Simulation summary

Calculations on B2 AuMg (uniaxially strained by +2.4% along [001]) with EAM (force field) (remark: without LO-TO splitting) yield an ω<sub>max</sub>(Γ) of 264 cm-1.
With GGA-PBEsol, we obtain for wurtzite GaP (shear strain of +3.6% between the [0001] and [11-20] directions) (remark: without LO-TO splitting) an ω<sub>max</sub>(Γ) of 366 cm-1. In experiments on unstrained GaP (zinc blende, F-43m), the highest zone-centre phonon is 367 cm⁻¹ (Raman spectroscopy).
With GGA-PBEsol, we obtain for zinc-blende ScN in F-43m (remark: without LO-TO splitting) an ω<sub>max</sub>(Γ) of 502 cm-1. As measured, ScN (Fm-3m) has a highest zone-centre phonon of 340.7 cm⁻¹ (film, spectroscopic ellipsometry).
Calculations on RbBr2I in P4/mmm with GGA-PBEsol (remark: without LO-TO splitting) yield an ω<sub>max</sub>(Γ) of 224 cm-1.
With GGA-PBE, we obtain for tetragonal YTaO<sub>4</sub> in P-4m2 (remark: without LO-TO splitting) an ω<sub>max</sub>(Γ) of 654 cm-1. Measurements on YTaO4 (M fergusonite (monoclinic)) find a highest zone-centre phonon of 825 cm⁻¹ (Raman-active modes only, Raman spectroscopy).
Calculations on 1T-TiSe<sub>2</sub> (under 6 GPa pressure) with LDA (remark: without LO-TO splitting) yield an ω<sub>max</sub>(Γ) of 349 cm-1.
With PBE+D3(BJ), we obtain for trigonal ordered In<sub>0.25</sub>Ga<sub>0.75</sub>Te<sub>0.25</sub>Se<sub>0.75</sub> in P3m1 ((0001) in-plane biaxial strain of -1.5%) (remark: without LO-TO splitting) an ω<sub>max</sub>(Γ) of 302 cm-1.
With PET-OMat-S (machine-learned potential), we obtain for w-InN (remark: without LO-TO splitting) an ω<sub>max</sub>(Γ) of 536 cm-1. In experiments on InN (F-43m), the highest zone-centre phonon is 457 cm⁻¹ (film, Raman scattering).
Calculations on a free-standing 2D crystal of Sb<sub>2</sub>SeTe<sub>2</sub> (+1.2% in-plane biaxial strain) with LDA (remark: without LO-TO splitting) yield an ω<sub>max</sub>(Γ) of 183 cm-1.
With GGA-PBEsol, we obtain for cubic SrTiO<sub>3</sub> in Pm-3m (uniaxially strained by +1% along [110]) (remark: without LO-TO splitting) an ω<sub>max</sub>(Γ) of 534 cm-1. As measured, unstrained SrTiO3 (cubic perovskite, Pm-3m) has a highest zone-centre phonon of 546 cm⁻¹ (earlier experimental reports).
Calculations on orthorhombic TaNb<sub>2</sub>C<sub>3</sub> in Immm with MACE-MPA-0 (machine-learned potential) (remark: without LO-TO splitting) yield an ω<sub>max</sub>(Γ) of 627 cm-1.
With vdW-DF-cx, we obtain for CrSBr in Pmmn (remark: without LO-TO splitting) an ω<sub>max</sub>(Γ) of 366 cm-1. When CrSBr (Pmmn) is measured, the highest zone-centre phonon is 367.5 cm⁻¹ (orthorhombic layered, single crystal, Raman scattering).
Calculations on Mg2STe in P63mc with PET-OMat-S (machine-learned potential) (remark: without LO-TO splitting) yield an ω<sub>max</sub>(Γ) of 375 cm-1.
Calculations on tetragonal SrSnO3 in I4/mcm with GGA-PBE (remark: without LO-TO splitting) yield an ω<sub>max</sub>(Γ) of 707 cm-1.
Calculations on rhombohedral CaZrPd<sub>4</sub>Bi<sub>2</sub> in R-3m with PET-MAD-S 1.6 (machine-learned potential) (remark: without LO-TO splitting) yield an ω<sub>max</sub>(Γ) of 182 cm-1.
Calculations on hexagonal diamond Si (uniaxially strained by +2.4% along [1-100]) with GGA-PBE (remark: without LO-TO splitting) yield an ω<sub>max</sub>(Γ) of 494 cm-1. Measurements on unstrained Si (4-layer polytype, P63/mmc) find a highest zone-centre phonon of 516 cm⁻¹ (powder, Raman at room temperature).
With MACE-MPA-0 (machine-learned potential), we obtain for CaRuO3 in I4/mcm (remark: without LO-TO splitting) an ω<sub>max</sub>(Γ) of 661 cm-1.
With SevenNet-l3i5 (machine-learned potential), we obtain for cubic PtAg<sub>3</sub> in Pm-3m ((001) in-plane biaxial strain of +2.25%) (remark: without LO-TO splitting) an ω<sub>max</sub>(Γ) of 165 cm-1.
Calculations on cubic SnS<sub>2</sub> in Fd-3m (uniaxially strained by +2% along [110], zero transverse strain) with r²SCAN (remark: without LO-TO splitting) yield an ω<sub>max</sub>(Γ) of 318 cm-1. When unstrained SnS2 (P-3m1) is measured, the highest zone-centre phonon is 339 cm⁻¹ (single crystal, room-temperature far-infrared reflectivity).
Calculations on SiO2 in Imma (+1.6% biaxial strain in the (100) plane, other dimensions held) with CHGNet 0.3.0 (machine-learned potential) (remark: without LO-TO splitting) yield an ω<sub>max</sub>(Γ) of 1147 cm-1. Experiment gives unstrained SiO2 (rutile (stishovite), P42/mnm) a highest zone-centre phonon of 967 cm⁻¹ (Raman scattering).
With SevenNet-0 (machine-learned potential), we obtain for tetragonal ordered Ca<sub>0.5</sub>Sr<sub>0.5</sub>ZrO<sub>3</sub> in P4/mmm (remark: without LO-TO splitting) an ω<sub>max</sub>(Γ) of 793 cm-1.
Calculations on rhombohedral ordered HgS<sub>0.5</sub>Se<sub>0.5</sub> in R-3m with PET-MAD-S 1.6 (machine-learned potential) (remark: without LO-TO splitting) yield an ω<sub>max</sub>(Γ) of 196 cm-1.
With GGA-PBEsol, we obtain for orthorhombic ordered In<sub>0.75</sub>Ga<sub>0.25</sub>Sb<sub>0.5</sub>P<sub>0.5</sub> in Cmm2 (remark: without LO-TO splitting) an ω<sub>max</sub>(Γ) of 295 cm-1.
With LDA, we obtain for a free-standing 2D crystal of CuBr (remark: without LO-TO splitting) an ω<sub>max</sub>(Γ) of 196 cm-1.
Calculations on cubic InF<sub>3</sub> in Pm-3m with MACE-MPA-0+D3(BJ) (machine-learned potential) (remark: without LO-TO splitting) yield an ω<sub>max</sub>(Γ) of 521 cm-1.
With GGA-PBEsol, we obtain for tetragonal CaTiO<sub>3</sub> in P4mm (remark: doubtful; without LO-TO splitting) an ω<sub>max</sub>(Γ) of 652 cm-1.
With GGA-PBEsol, we obtain for YAl2Si2 in P-3m1 (at 2 GPa) (remark: without LO-TO splitting) an ω<sub>max</sub>(Γ) of 394 cm-1.
With PET-OMAD-S (machine-learned potential), we obtain for orthorhombic YPb<sub>2</sub>TaO<sub>6</sub> in Amm2 (uniaxially strained by +4.5% along [010]) (remark: without LO-TO splitting) an ω<sub>max</sub>(Γ) of 780 cm-1.
Calculations on a free-standing 2D crystal of SnSe<sub>2</sub> with SevenNet-0 (machine-learned potential) (remark: without LO-TO splitting) yield an ω<sub>max</sub>(Γ) of 189 cm-1.
With PET-MAD-S 1.6 (machine-learned potential), we obtain for a free-standing 2D crystal of WS<sub>2</sub> (-1% in-plane biaxial strain) (remark: without LO-TO splitting) an ω<sub>max</sub>(Γ) of 412 cm-1.
Calculations on tetragonal RbK2Mn2F7 in I4/mmm, no. 139 (+1.5% biaxial strain in the (001) plane, other dimensions held) with MACE-MPA-0 (machine-learned potential) (remark: not the ground state; without LO-TO splitting) yield an ω<sub>max</sub>(Γ) of 365 cm-1.
Calculations on IrCo2Ni in P4/mmm (at 4 GPa) with MACE-MPA-0 (machine-learned potential) (remark: without LO-TO splitting) yield an ω<sub>max</sub>(Γ) of 238 cm-1.